Calculated properties

A two-dimensional crystal of CdI2-type SnSe2 (2 layers) was studied in HSE03, where its calculated E_g^dir equals 1.403 eV. In the lab, bulk SnSe2 (CdI2 type, P-3m1) shows a smallest direct gap of 1.97 eV (single crystal, 77 K, allowed direct transitions, optical absorption edge).
the ordered SnS0.5Se0.5(1 0 0) surface in Pmn21, no. 31 (8.2 Å film) was studied in r²SCAN, where its calculated E_g^dir equals 1.248 eV.
Within HSE06@PBE, the Ga3PAs2(1 0 0) surface in Pmn21, no. 31 (4.0 Å film) is found to have a calculated E_g^dir of 2.507 eV.
A two-dimensional crystal of GeBiSbTe4 in R3m, no. 160 (1 layer) was studied in rev-vdW-DF2, where its calculated E_g^dir equals 0.604 eV. Experiment gives bulk GeBiSbTe4 (trigonal, R-3m) a band gap of 0.2 eV.
Within HSEsol, a thin (010)-oriented layer of ordered Sc0.25In0.5Al0.25N (about 8 Å thick (on the ordered crystal's own axes)) is found to have a calculated E_g^dir of 2.220 eV.
Within HSE06@PBE, a two-dimensional crystal of ordered W0.5Mo0.5Te2 in Cm, no. 8 (1 layer) is found to have a calculated E_g^dir of 1.657 eV.
Within HSE06@PBE, the ordered Mg0.25Zn0.75O(0 1 0) surface in Cm, no. 8 (8.1 Å film) is found to have a calculated E_g^dir of 3.486 eV. As measured, Mg0.25Zn0.75O (alloy, P63mc) has a band gap of 3.83 eV (film, optical absorption).
Within HSE06@PBE, the GeSi2(0 0 1) surface in C2/c, no. 15 (12.9 Å film, hydrogen-capped) is found to have a calculated E_g^dir of 1.393 eV.
the InSc2YN4(1 0 0) surface in I4/mmm, no. 139 (9.3 Å film) was studied in r²SCAN, where its calculated E_g^dir equals 1.382 eV.
the VYO4(1 0 0) surface in I41/amd, no. 141 (10.7 Å film) was studied in optB86b-vdW, where its calculated E_g^dir equals 2.962 eV. In the lab, bulk VYO4 (I41/amd) shows a band gap of 3.5 eV.
the GaIn2P2As(0 1 0) surface in Imm2, no. 44 (6.1 Å film) was studied in HSE06@PBE, where its calculated E_g^dir equals 1.429 eV.
Within r²SCAN, a two-dimensional crystal of 3R-GaSe (2 layers) is found to have a calculated E_g^dir of 1.981 eV. As measured, GaSe (R3m) has a band gap of 2.3 eV (film, doped, 3 layers, 77 K, Scanning tunnelling spectroscopy).
the BiSeCl(0 0 1) surface in Pnma, no. 62 (15.0 Å film) was studied in GGA-PBEsol, where its calculated E_g^dir equals 1.730 eV.
the ordered AgI0.5Br0.5(1 0 0) surface in P4/nmm, no. 129 (6.4 Å film) was studied in HSE06@PBE, where its calculated E_g^dir equals 1.454 eV.
Within DFT-LDA, a two-dimensional crystal of GeSb2Se2Te2 in R3m, no. 160 (1 layer) is found to have a calculated E_g^dir of 0.769 eV.
the Al6SbAs5(10-10) surface in P31m, no. 157 (12.2 Å film) was studied in SCAN, where its calculated E_g^dir equals 1.713 eV.